DFT results

| Formula | Space group | Case | experiment | Theory | Remark | Result |
|---|---|---|---|---|---|---|
| MgAgAs-type LuAuSn | - | uniaxial strain ∥ [001]: +1.6% | - | PBE | - | density 11.04 g/cm³; mean distance to the nearest neighbour 2.884 Å; shortest distance from Sn to its first shell of neighbours 2.884 Å; longest distance from Sn to its first shell of neighbours 2.884 Å; mean transverse strain -0.508 % |
| Ag2GaAlO4 | P-3m1 | - | - | PBEsol | - | shear modulus (Hill average) 55.20 GPa; Young's modulus (Hill average) 148.6 GPa; elastic constant C11 267.9 GPa; elastic constant C12 86.76 GPa; elastic constant C13 77.98 GPa |
| Zr2N | P42/mnm | (001) in-plane biaxial strain of -4.5% | - | PBEsol | - | lattice constant a 5.130 Å; lattice constant c 3.378 Å; density 7.340 g/cm³; mean distance to the nearest neighbour 2.141 Å; shortest distance from N to its first shell of neighbours 2.141 Å; longest distance from N to its first shell of neighbours 2.250 Å |
| CaPbZrNbO6 | P4mm | at 5 GPa | - | PET-MAD-S 1.6 (machine-learned potential) | - | volume 13 Å³ per atom |
| GaAlN2 | P3m1 | +1.5% biaxial strain in (0001), no Poisson relaxation | - | HSE06@PBE | - | calculated band gap 3.8 eV |
| NbRu | Cmmm | - | - | PBE+SOC | - | formation energy 0.0 eV per atom |
| Sr2HfZrO6 | Pmm2 | - | - | PBEsol | - | density 6.427 g/cm³; mean distance to the nearest neighbour 2.166 Å; lattice constant a 4.105 Å; lattice constant b 8.216 Å; lattice constant c 4.144 Å; mean distance from the Zr site to its 6 nearest neighbours 2.068 Å |
| VMo3Te2S6 | Pm | uniaxial strain ∥ [100]: -0.8% | - | r²SCAN+D3(BJ) | - | density of states within about 0.4 eV of the Fermi level 0.344 states/eV per atom; energy relative to the unstrained cell 0.677 meV/atom; uniaxial stress, positive in tension -1.361 GPa |
| NbMoSSe3 | P3m1 | +2% strain along [1-100], no Poisson relaxation | - | PBE+D3(BJ) | - | density of states within about 0.2 eV of the Fermi level 0.465 states/eV per atom; energy relative to the unstrained cell 3.713 meV/atom; uniaxial stress, positive in tension 3.248 GPa |
| zincblende aluminum arsenide | - | (110) in-plane biaxial strain of -3% | - | r2SCAN | - | energy relative to the unstrained cell 21.31 meV/atom; mean in-plane stress, positive in tension -5.041 GPa |
| stannite CZTSe | - | at 4 GPa | Cu2ZnSnSe4 (I-4) at ambient pressure: highest zone-centre phonon = 236 cm⁻¹ (powder, Raman) | PBEsol | without LO-TO splitting | highest zone-center phonon frequency 245 cm⁻¹ |
| Nb3B4 | Immm | (001) in-plane biaxial strain of -2% | - | PET-OMAD-S (machine-learned potential) | - | energy relative to the unstrained cell 14.14 meV/atom; mean in-plane stress, positive in tension -11.35 GPa |
| Ta2Nb5C7 | C2/m | C2/m-ordered, unlike-pair fraction 33% | - | PBEsol | - | formation energy -0.7 eV per atom |
| SiGe | R-3m | +2% biaxial strain in the (0001) plane, other dimensions held | - | GFN1-xTB (tight binding) | - | energy relative to the unstrained cell 10.03 meV/atom; mean in-plane stress, positive in tension 3.261 GPa |
| antiperovskite La3AlC | - | - | - | PBEsol | - | volume 27 Å³ per atom |
| Y2Sc2InN5 | R3m | uniaxial strain ∥ [0001]: -0.75% | - | PET-OMAD-S (machine-learned potential) | - | volume 13 Å³ per atom |
| TaVC2 | P4/mmm | - | - | optB86b-vdW | - | density of states within about 0.2 eV of the Fermi level 0.510 states/eV per atom; mean Fermi velocity 5.136 10⁵ m/s; shear modulus (Hill average) 215.2 GPa; Young's modulus (Hill average) 526.3 GPa; elastic constant C11 600.5 GPa; elastic constant C12 221.1 GPa |
| SnO2 (tin dioxide) | - | 2D sheet, uniaxially strained in-plane by -1%, normal to a shortest lattice vector | - | PBEsol | - | calculated band gap 2.9 eV |
| In2TeSe | - | 2D sheet | - | SCAN | - | calculated smallest direct gap 1.505 eV |
| GeSi2C2Sn | Imm2 | - | - | PBE+SOC | doubtful: it includes the strain energy of another functional's geometry | formation energy 0.2 eV per atom |
| TaNbSb2O10 | Pm | - | - | PET-MAD-S 1.6 (machine-learned potential) | - | volume 14 Å³ per atom |
| CuNbO3 | R-3c | uniaxial strain ∥ [11-20]: -3% | - | PBE | doubtful: the gap is so narrow that the bands may be inverted | hole mass (harmonic mean over directions) 1.986 m_e |
| GeSiO4 | Cmmm | - | - | GW (G0W0 from PBEsol) | - | calculated band gap 5.6 eV |
| TaMo3Se8 | Imm2 | - | - | PBE+D3(BJ) | doubtful | density of states within about 0.4 eV of the Fermi level 0.271 states/eV per atom |
| NaAuO2 (sodium aurate) | P-1 | at the lattice parameters of NaMnO2 | - | PW91 | - | mean electron effective mass 0.67 electron masses |
| FeSiAs | F-43m | - | - | LDA | without LO-TO splitting | highest zone-center phonon frequency 293 cm⁻¹ |
| hexagonal close-packed lanthanum | - | (0001) in-plane biaxial strain of -0.8% | - | PBEsol | - | density of states within about 0.2 eV of the Fermi level 1.832 states/eV per atom; mean Fermi velocity 3.823 10⁵ m/s; energy relative to the unstrained cell 0.618 meV/atom; mean in-plane stress, positive in tension -0.393 GPa |
| GaSc5N6 | P-6m2 | - | - | PBE | - | hole mass (harmonic mean over directions) 0.319 m_e |
| LuScAuGa | F-43m | - | - | PET-OMat-S (machine-learned potential) | - | shear modulus (Hill average) 27.99 GPa; Young's modulus (Hill average) 75.59 GPa; elastic constant C11 109.1 GPa; elastic constant C12 71.79 GPa; elastic constant C44 36.72 GPa; Poisson's ratio (Hill average) 0.350 |
| Bi2Ga4Se6Te3 | - | sheet | - | PBE | - | formation energy -0.3 eV per atom |
| CaCl2 | Fm-3m | - | CaCl2 (Pnnm): volume = 28.09 Å³/atom (diffraction) | PW91 | - | volume 25 Å³ per atom |
| Tb6Cr16GeSi6 | Fm-3m | - | - | PBE | - | volume 16 Å³ per atom |